compound & symmetry & case & functional & remark & result & expt. \\
\hline
OsZrP & No. 157 & substitutional arsenic on the phosphorus site (next to 6 Os and 3 Zr), 1/9 substitution & LAK & doubtful: the average over energy may be far from the value at the Fermi level itself, and can even change the other way & density of states within about 0.4 eV of the Fermi level 0.419 states/eV per atom & - \\
PdMnTe2 & No. 164 & - & DFT-PBEsol & - & net magnetic moment 0.9 μB per atom & - \\
FeSi-type GaPt & - & neutral vacant gallium site, 32-atom supercell & DFT-PBE & - & mean outward shift of the defect site's first shell of neighbours 0.024 Å; largest shift of a host atom 0.115 Å & - \\
GaBPAs & P3m1 & neutral Ga interstitial, 36-atom cell & AM05 & - & density of states within about 0.4 eV of the Fermi level 0.120 states/eV per atom & - \\
YScAl2O6 & R3 & - & DFT-PBE & doubtful: it includes the strain energy of another functional's geometry & formation energy -3.1 eV per atom & - \\
Sc4SeS5 & - & two-dimensional (2D) nanosheet & HSEsol & doubtful & electron affinity 5.1 eV & - \\
TiBr3 & R-3 & sheet, 1 layer & r2SCAN+rVV10 & - & electron affinity 5.0 eV & - \\
baddeleyite-type hafnium oxide & - & - & SCAN & - & calculated smallest direct gap 4.507 eV & smallest direct gap 5.61 eV (monoclinic, powder, 300 K, diffuse reflectance) \\